{"formula": "monoclinic ordered BaZn0.5Hg0.5O2", "sg": "P2/m", "xc": "GGA-PBEsol", "average volume per atom [Å³ per atom]": 22.6}
{"formula": "monoclinic Mg3Se2Sn2Te3", "sg": "C2/m", "xc": "HSE", "computed energy gap [eV]": 0.41}
{"formula": "rhombohedral Al7As3NP3", "sg": "R3m", "case": "lattice parameters set to Ga7NP3As3 values", "xc": "optB88-vdW", "computed energy gap [eV]": 0.28}
{"formula": "rhombohedral CaCu4In2Sn", "sg": "R-3m", "xc": "HSEsol+SOC", "computed energy gap [eV]": 0.00}
{"formula": "β-mercury sulfide", "sg": "F-43m", "case": "[111] axis strained uniaxially by -1.2%", "xc": "sX-LDA", "computed energy gap [eV]": 0.19, "measured": "HgS (F-43m): optical gap = 0.54 eV (film, absorption edge from transmission and reflection)"}
{"formula": "KPb2F5", "sg": "I4/mmm", "xc": "rev-vdW-DF2", "lowest zone-center optical phonon frequency (negative if imaginary) [cm⁻¹]": 43.51}
{"formula": "monoclinic GeS3Sr2", "sg": "C2/c", "case": "lattice parameters set to Sr2SnS3 values", "xc": "GGA-PBEsol", "remark": "doubtful", "electron effective mass m* [m₀]": 0.63}
{"formula": "trigonal HfLaO6Sb", "sg": "P312", "case": "+1% biaxial strain in (11-20), no Poisson relaxation", "xc": "PBEsol0", "computed energy gap [eV]": 5.71}
{"formula": "ScGe3O6H3", "sg": "R3m", "case": "at 3 GPa", "xc": "GGA-PBEsol", "computed min. direct gap [eV]": 2.028}
{"formula": "trigonal CeLi3Sb2", "sg": "P-3m1", "case": "[11-20]–[1-100] shear strain: +1.2%", "xc": "MACE-MPA-0 (machine-learned potential)", "E(ε) − E(0) [meV per atom]": 0.338, "τ [GPa]": 0.406}
{"formula": "YAg2Ga2", "sg": "I4/mmm", "case": "on the lattice of YAg2Si2", "xc": "GGA-PBEsol", "computed energy gap [eV]": 0.00}
{"formula": "tetragonal Ge2O7Pb2Zn", "sg": "P-421m", "case": "lattice parameters set to Ca2ZnGe2O7 values", "xc": "GGA-PBEsol", "electron effective mass m* [m₀]": 0.38}
{"formula": "hexagonal molybdenum disulfide", "sg": "P-6m2", "case": "+3% (0001) biaxial strain", "xc": "HSE06+D3", "lattice parameter along the a axis [angstrom]": 3.228, "cell parameter along the c axis [angstrom]": 19.04, "mass density [g/cm^3]": 4.642, "avg. NN distance r_NN [angstrom]": 2.404, "shortest bond length from Mo to its first coordination sphere [angstrom]": 2.404, "distance from molybdenum to the furthest atom in its first coordination sphere [angstrom]": 2.404, "measured": "unstrained MoS2 (molybdenite, P63/mmc): density = 4.998 g/cm³ (299 K)"}
{"formula": "monoclinic AuCu4Sn", "sg": "C2", "xc": "HSE", "average volume per atom [Å³ per atom]": 14.6}
{"formula": "tetragonal TaV4W4", "sg": "I4/mmm", "xc": "r²SCAN", "density of electronic states g(E) within roughly 0.2 eV on either side of the Fermi level [states/eV per atom]": 0.953, "Voigt–Reuss–Hill shear modulus [GPa]": 56.62, "aggregate Young's modulus Y (VRH) [GPa]": 157.8, "elastic stiffness coefficient c11 [GPa]": 366.3, "elastic stiffness coefficient c12 [GPa]": 187.3, "elastic stiffness coefficient c13 [GPa]": 186.4}
{"formula": "monoclinic ordered IrSnSe0.5S0.5", "sg": "Pc", "case": "+2.4% (010) biaxial strain", "xc": "SevenNet-0 (machine-learned potential)", "E(ε) − E(0) [meV per atom]": 8.917, "mean biaxial stress (tension positive) [GPa]": 2.915}